Calculated properties

r²SCAN+rVV10 with independent particles and G0W0's gap, where absorption reaches 1 per μm predicts that β-GaS (space group P63/mmc) (on the r2SCAN+rVV10 structure) (remark: by direct transitions alone, 0.50 eV above the indirect gap) has a calculated optical gap E_opt of 3.27 eV. In experiments on it, the band gap is 2.59 eV (hexagonal, indirect).

HSE06+D3 gives CdI2-type magnesium iodide a calculated Eg of 4.40 eV.

HSEsol predicts that cubic lithium zinc germanide (Li2ZnGe) (space group F-43m) has a ΔHf of -0.36 eV per atom.

vdW-DF3-opt2 predicts that tetragonal manganese tantalum oxide (Mn3Ta2O8) (space group I4_1/a) has a unit-cell parameter a of 11.224 Å and a lattice parameter c of 9.792 Å. Measurements on it find a = 11.273 Å (tetragonal anion-deficient fluorite-related, 300 K, powder neutron diffraction).

PBE+D3 predicts that zinc-blende mercuric telluride has a bulk modulus K of 40 GPa. Measurements on it find a bulk modulus of 42.3 GPa (zincblende).

LDA gives fluorapatite (calcium fluoride phosphate) a unit-cell parameter a of 9.196 Å and a lattice parameter c of 6.762 Å. Experimentally, Ca5(PO4)3F (P63/m) has a = 9.394, c = 6.897 Å (diffraction).

RPBE predicts that cubic Pr-Pt compound PrPt2 (space group Fd-3m) has a volume of 20.5 A^3/atom. When it is measured, the volume is 19.09 Å³/atom (diffraction).

r²SCANh predicts that rock-salt YbS (space group Fm-3m) has a calculated minimum direct band gap of 0.25 eV.

HSE06 predicts that MnGeO3 (space group Pbca) has a local spin moment on Mn of 4.22 μB. When it is measured, the ordered moment is 4.37 μB (orthopyroxene (enstatite type), for Mn, 1.1 K, first Mn sublattice, neutron diffraction).

revPBE+D3 gives ε-iron monosilicide (space group P2_13) a bulk modulus K of 249 GPa. In experiments on it, the bulk modulus is 176 GPa (B20, single crystal, single-crystal X-ray diffraction).

HSEsol predicts that CaTi2O4-type magnesium chromite has a bulk modulus K of 218 GPa. Measurements on MgCr2O4 (Cmcm) find a bulk modulus of 185.4 GPa (with its pressure derivative fixed at 4, by x-ray diffraction under pressure).

r²SCANh gives trigonal cesium nitrate (space group P3_1) a ΔHf of -1.05 eV per atom. When CsNO3 (P31) is measured, the formation enthalpy is -506.1 kJ/mol, or -1.049 eV/atom (298.15 K, National Bureau of Standards evaluation of thermochemical measurements).

LDA predicts that karrooite (MgTi2O5) (space group Cmcm) has a bulk modulus K of 185 GPa. When it is measured, the bulk modulus is 167 GPa (single crystal, high-pressure single-crystal X-ray diffraction to 8 GPa).

OFR2 gives rock-salt PbTe (space group Fm-3m) a longitudinal sound velocity of 3.13 km s⁻¹, a transverse sound velocity of 1.82 km s⁻¹ and a Debye characteristic temperature of 176 K. Experiment gives it a longitudinal speed of sound of 2910 m/s (300 K, ultrasonic pulse-echo), a transverse speed of sound of 1600 m/s (NaCl type) and a Debye temperature of 130 K (rock salt, 300 K).

optB86b-vdW predicts that Cr3Si-type V3Ge has a local spin moment on V of 0.00 μB.

r²SCAN+rVV10 predicts that monoclinic osmium(VIII) oxide (space group C2/c) has an atomization energy per atom of 5.02 eV per atom.

r²SCAN0 predicts that tetragonal CsAuBr3 perovskite (space group I4/mmm) (structure from r2SCAN with the rVV10 vdW correction) has a calculated minimum direct band gap of 1.37 eV. When it is measured, the band gap is 1.6 eV.

GGA-PBE gives CsIO3 (space group R3m) a ΔHf of -0.93 eV per atom. In the lab, CsIO3 (phase not stated) shows a formation enthalpy of -526.3 kJ/mol (298 K).

r²SCANh predicts that orthorhombic Bi6Cu3S10I (space group Pnma) has a volume of 24.1 A^3/atom. Experimentally, Bi6Cu3S10I (Pnma) has a volume of 23.98 Å³/atom (296 K, diffraction).

vdW-DF-cx predicts that C14 Laves phase TaFe2 has a ΔHf of -0.25 eV per atom. As measured, it has a formation enthalpy of -13.8 kcal/mol (298 K).

vdW-DF3-opt2 predicts that CdI2-type TiCl2 (space group P-3m1) has a unit-cell parameter a of 3.248 Å and a lattice parameter c of 6.233 Å. In experiments on it, a = 3.561, c = 5.875 Å.

AM05 predicts that rutile FeF2 (space group P42/mnm) (remark: in its own antiferromagnetic order) has a magnetization M of 0.00 μB per atom. When FeF2 (amorphous) is measured, the saturation moment per atom is 1.3 μB (film, approximate; saturated at high field, below 21 K, magnetization).

r²SCAN predicts that cubic lithium fluoride (space group Fm-3m) (structure from r2SCAN with the rVV10 vdW correction) (remark: of the electrons alone, at long wavelengths) has an index of refraction of 1.41 and a refractive index anisotropy (Δn) of 0.000. In experiments on LiF (Fm-3m), the refractive index is 1.36 (at 3500 nm).

r²SCAN predicts that cubic Er-Pd-Bi compound ErPdBi (space group F-43m) has a unit-cell parameter a of 6.637 Å. As measured, it has a = 6.595 Å (300 K, powder X-ray diffraction).

optB88-vdW gives forsterite (Mg2SiO4) (space group Pnma) a volume of 10.5 A^3/atom. Experiment gives Mg2SiO4 (Pnma) a volume of 10.37 Å³/atom (295 K, diffraction).

PET-MAD, harmonic, on a structure that the potential relaxed and DFT didn't gives B1 rubidium bromide a zone-center TO phonon frequency of 87.3 cm⁻¹. Experimentally, it has a zone-centre TO phonon of 10.9 meV.

BLYP predicts that K2EuSiSe5 (space group P21/c) has a ΔHf of -1.12 eV per atom.

HSE06 predicts that Ni3Sn-type lanthanum trialuminide (space group P6_3/mmc) has a volume of 22.1 A^3/atom.

PBE+D3 predicts that monoclinic phosphorus pentaselenide (space group P2_1/c) has a calculated minimum direct band gap of 0.91 eV.

r²SCAN+D3 gives beta-Ga2O3 (space group C2/m) (remark: of the electrons alone, at long wavelengths) an index of refraction of 1.94 and a refractive index anisotropy (Δn) of 0.0321. Experimentally, it has a refractive index of 1.92 (at 589 nm).

optB86b-vdW predicts that rhombohedral chromic sulfate (space group R-3) has a volume of 12.3 A^3/atom. When it is measured, the volume is 12.30 Å³/atom (diffraction).

r²SCANh gives fcc nickel a magnetization M of 0.81 μB per atom. Measurements on Ni (Fm-3m) find a saturation moment per atom of 0.6 μB (bulk).